Computed values

At the PET-MAD-S 1.6 (machine-learned potential) level, ZrNbCAs (P-3m1) (P-3m1 order with 15% unlike pairs) shows a Voigt–Reuss–Hill shear modulus of 112.0 GPa, a Young's modulus (Voigt–Reuss–Hill average) of 275.1 GPa, an elastic stiffness c11 of 283.0 GPa, an elastic stiffness c12 of 89.86 GPa, an elastic stiffness c13 of 116.1 GPa and an elastic stiffness c33 of 312.7 GPa.
According to DFT-PBEsol, MnTa3B4 (Pmm2, orthorhombic) has a density of states within about 0.2 eV of the Fermi energy of 0.362 states/eV per atom, a spin polarization P close to the Fermi level of 18.85 % and a maximum local spin moment of 1.943 μB.
According to rVV10, NbSnS2Se2 (C2/m) (remark: without LO-TO splitting) has a top zone-centre optical mode of 297 1/cm.
At the MACE-MPA-0 (machine-learned potential) level, CrAl (Pm-3m, cubic) shows a volume per atom of 14.1 Å³/atom.
According to DFT-PBEsol, Pd2Co3Pt2Ni (I-4m2, tetragonal) has a volume per atom of 12.8 Å³/atom.
In experiments on MnF2 (P42/mnm), the density is 3.98 g/cm³ (given as specific gravity) and a = 4.874 Å (tetragonal rutile type, quoted from earlier diffraction work). According to DFT-PBEsol, rutile-type MnF2 has a mass per unit volume of 3.938 g/cm³, a mean nearest-neighbour (NN) spacing of 2.093 Å, an a-axis lattice constant of 4.878 Å, a c of 3.294 Å and a ⟨d⟩ from the Mn site to its 6 NNs of 2.120 Å.
At the optPBE-vdW level, Fe6PtPd (C2/m, monoclinic) (chemically ordered, P4/mmm) shows a density of states within about 0.4 eV of the Fermi energy of 1.225 states/eV per atom, a spin polarization P close to the Fermi level of -35.66 % and a maximum local spin moment of 2.598 μB.
According to SOGGA, CaAu4P2 (R-3m, rhombohedral) has an enthalpy of formation of -0.27 eV atom⁻¹.
At the DFT-PBEsol level, HfTa2TiO8 (P2/m, monoclinic) (remark: doubtful) shows a volume per atom of 11.6 Å³/atom.
At the DFT-PBEsol level, Cd2Sn2STe3 (P4mm, tetragonal) (fixed Pb2Sn2STe3 cell) shows a reflectance R at λ = 589 nm of 54.92 %, a n at 589 nm of 4.043, a n at 193 nm of 1.251 and an optical extinction coefficient at a wavelength of 193 nm of 1.701.
According to rev-vdW-DF2, Ge2Mg3ZnO6 (P4mm, tetragonal) has a theoretical band gap Eg of 0.43 eV.
According to DFT-r2SCAN, Pb3Ti2SnO9 (Cm) (-3% uniaxial strain along [001]) has a maximum first-shell Sn–neighbour separation r_max of 2.130 Å and a mean ε_trans of 0.689 %.
According to PET-OMat-S (machine-learned potential), Ag5Ga2 (P-1, triclinic) (remark: without LO-TO splitting) has a top zone-centre optical mode of 146 1/cm.
According to DFT (LDA), GeSi7 (R-3m, rhombohedral) (+1.6% isotropic strain within the (0001) plane) has a density of states within about 0.2 eV of the Fermi energy of 0.452 states/eV per atom, a strain energy Es of 5.661 meV/atom and a mean in-plane stress (negative in compression) of 2.534 GPa.
At the DFT-HSE06 level, In3Ga4SbAs6 (Cm) shows a theoretical smallest direct gap of 0.314 eV.
According to r²SCAN+D3(BJ), Ti4SnS10 (C2/m, monoclinic) has a volume per atom of 20.0 Å³/atom.